Calculated properties

Mg36Ir17Ag in P4/mmm by r²SCAN -> G 53 GPa, Young's modulus 130 GPa
SrBiZr7O16 in P1 by r²SCAN -> enthalpy of formation -3.42 eV per atom
Hf15TaC8N8 in P1 by LDA -> net magnetic moment μ 0.00 μ_B/atom
La3Sn4 in Cmcm by GGA-PBEsol -> mean atomic volume 30.0 Å3/atom
Ga4SnSb2Te in I-4, (100) surface by r2SCAN+rVV10 -> γ_surf 0.75 J/m²
PtIn6Ga2O8 in Fm-3m by r²SCAN -> bulk elastic modulus 144 GPa
Mn4AlGeC2 in P-6m2 by r2SCAN+rVV10 -> maximum local magnetic moment 2.24 μB, saturation magnetisation μ_0M_s 0.00 T, magnitude of the spin polarisation of the Fermi-level density of states 0.00 %, energy gain of the FM state over the most stable alternative spin configuration -20 meV per magnetic atom
rock-salt BaO by r2SCAN+rVV10 -> enthalpy of formation -2.83 eV per atom [measured: formation enthalpy -548 kJ/mol, or -2.84 eV/atom (quoted experimental value)]
palladseite (Pd17Se15), nonmagnetic calculation by r²SCAN -> enthalpy of formation -0.38 eV per atom
delafossite AgAlO2 in R-3m by HSE06 with spin-orbit coupling where it matters, over all directions -> m_e* 0.54 m_e
MgFeIr in P4/nmm by r²SCAN (remark: the magnetic order is undecided) -> maximum local magnetic moment 3.13 μB, saturation magnetisation μ_0M_s 0.89 T, magnitude of the spin polarisation of the Fermi-level density of states 4 %, energy gain of the FM state over the most stable alternative spin configuration 4 meV per magnetic atom
4H-SnS2 by vdW-DF-cx -> net magnetic moment μ 0.00 μ_B/atom
La2GaN3 in C2/c by HSE -> N_v*K* (electrons, HSE06) 1.4, m_e* (HSE06, lightest direction) 0.71 m_e, effective mass m* of electrons along the axis of largest mass from the HSE06 hybrid functional 1.32 m_e, minimum vertical separation between the two lowest conduction bands near the CBM (HSE06) 0.01 eV, assured electron complexity factor (HSE06) 1.4, assured electron DOS mass m_de calculated with the HSE06 hybrid functional 1.10 m_e
SrO3 in Aea2, element: O by r²SCAN -> electric field gradient V_zz at the O site -32.21 10²¹ V/m², oxygen quadrupole asymmetry parameter 0.50, oxygen-17 nuclear quadrupole coupling constant (NQCC) 19.94 MHz, highest ¹⁷O NQR frequency 5.94 MHz
Sc3PN in Cmcm by r2SCAN+rVV10 -> enthalpy of formation -1.59 eV per atom
Mg7Cd16ZnSe16S8 in Pm by HSEsol -> computed band gap with SOC 2.21 eV, calculated density 4.76 g/cm^3, decomposition energy (negative if stable) 42 meV per atom
Tb2Ir2Cu in Immm by r²SCAN (remark: 4f moments left out) -> net magnetic moment μ 0.00 μ_B/atom
La2IrZn3 in Cm by r²SCAN -> enthalpy of formation -0.51 eV per atom
Ag2MgGeO4 in Pc by a search for surface states (r2SCAN+rVV10) (remark: may differ on a face or cut of like energy; a learned potential puts a cut that couldn't be used 0.06 J/m² lower) -> computed surface electronic gap from a semilocal exchange-correlation functional 0.61 eV
La2Al7 (31-1) surface in C2/m by r²SCAN -> γ_surf 1.00 J/m²
Sc3HgN in Pm-3m by r2SCAN+rVV10 -> mean atomic volume 17.2 Å3/atom
LiMgF3 in R3c by HSE -> computed VBM–CBM gap 10.13 eV
Ti2AgBe2 (111) surface in P4/mbm by r²SCAN -> γ_surf 2.33 J/m²
high-temperature BaGeO3 by r²SCAN -> G 26 GPa, Young's modulus 68 GPa